First-principles data

[MACE-MPA-0 (machine-learned potential)] Mn₂HgO₄ [C2/c] (remark: doubtful): V/N = 13 Å³/atom
[PET-OMat-S (machine-learned potential)] MnAuSb [P4/nmm]: V/N = 22 Å³/atom; vs experiment: MnAuSb (F-43m): volume = 21.58 Å³/atom (diffraction)
[r2SCAN meta-GGA] PbCs₂F₆ [Fm3̄m], at 0.5 GPa: V/N = 21 Å³/atom
[r2SCAN meta-GGA] PbSn₄Ge₅ [R3m]: V/N = 30 Å³/atom
[DFT (PBE)] ZnHgMg₂O₄ [P4mm], P4mm configuration, 29% heteroatomic pairs: V/N = 12 Å³/atom
[DFT (PBEsol)] HfZrCN [P2/m], -1.5% uniaxial strain along [001]: V/N = 12 Å³/atom
[DFT (PBE)] PdCoFe₂ [I4/mmm]: V/N = 13 Å³/atom
[SevenNet-l3i5+D3(BJ) (machine-learned potential)] SnHf₂SiO₈ [I4̄m2]: V/N = 12 Å³/atom
[DFT-LDA] LiMoPO5 [Pnma], +1% biaxial strain in the (100) plane: V/N = 11 Å³/atom
[DFT-LDA] 3R-gallium selenide, -2% (0001) biaxial strain: V/N = 23 Å³/atom; vs experiment: unstrained GaSe (P63/mmc): volume = 24.24 Å³/atom (diffraction)
[DFT (PBEsol)] GeSiN₂O [Cm], +1% strain applied along the [100] axis: V/N = 13 Å³/atom
[DFT (PBE)] Sn₃VS₇Te [R3m]: V/N = 25 Å³/atom
[PET-OMat-S (machine-learned potential)] Co₆MoW [P6̄m2], -1% (0001) biaxial strain: V/N = 11 Å³/atom
[DFT (PBEsol)] AlScLa₂O₆ [I4/m], +1.5% (100) biaxial strain: V/N = 12 Å³/atom
[DFT (PBE)] AlInCu₂Fe₂ [P6̄m2], at 5 GPa: V/N = 13 Å³/atom
[RPBE] Ga₂InAs₃ [I4̄m2], +0.8% (001) biaxial strain: V/N = 27 Å³/atom
[PET-OMAD-S (machine-learned potential)] Al₅CuPt₂ [Pm], -1.5% (010) biaxial strain (remark: doubtful: it relaxed to a cell whose proportions differ from the given one's by over 8%): V/N = 14 Å³/atom
[PET-OMat-S (machine-learned potential)] ZnCd₂S₂Se [Imm2], +2% strain applied along the [100] axis: V/N = 25 Å³/atom
[PET-MAD-S 1.6 (machine-learned potential)] AlGaN₂ [P3m1], +1% strain applied along the [112̄0] axis: V/N = 11 Å³/atom
[MACE-MPA-0 (machine-learned potential)] α-LiH₂N, at 2 GPa: V/N = 8 Å³/atom; vs experiment: LiH2N (I-4) at ambient pressure: volume = 8.13 Å³/atom (diffraction)
[r2SCAN meta-GGA] Pd₂BaP₂ [P4/mmm]: V/N = 21 Å³/atom
[optB88-vdW] PbBrI [R3m], +2.4% (0001) biaxial strain: V/N = 41 Å³/atom
[SevenNet-0 (machine-learned potential)] AlGaSc₂O₆ [R3]: V/N = 11 Å³/atom
[DFT (PBEsol)] SiSb [P6₃/mmc]: V/N = 26 Å³/atom
[PET-OMat-S (machine-learned potential)] tin carbide [P3m1]: V/N = 16 Å³/atom
[MACE-MPA-0 (machine-learned potential)] Al5BN6 [P3m1], at 7.5 GPa: V/N = 10 Å³/atom
[r2SCAN meta-GGA] Sn₂Cu₃Ag₃ [Pmm2]: V/N = 17 Å³/atom
[PET-OMat-S (machine-learned potential)] MgCd2ZnS4 [Pm], -1.2% biaxial strain in the (001) plane: V/N = 24 Å³/atom
[WC] wurtzite cadmium telluride, at 0.5 GPa: V/N = 34 Å³/atom; vs experiment: CdTe (F-43m) at ambient pressure: volume = 34.01 Å³/atom (diffraction)
[DFT (PBE)] Al₂NP [P3m1]: V/N = 15 Å³/atom
[PBE+D3(BJ)] WReS₂Se₂ [P6̄m2]: V/N = 18 Å³/atom
[AM05] NbTiSr₂O₆ [I4/m], +1.5% (001) biaxial strain (remark: doubtful): V/N = 13 Å³/atom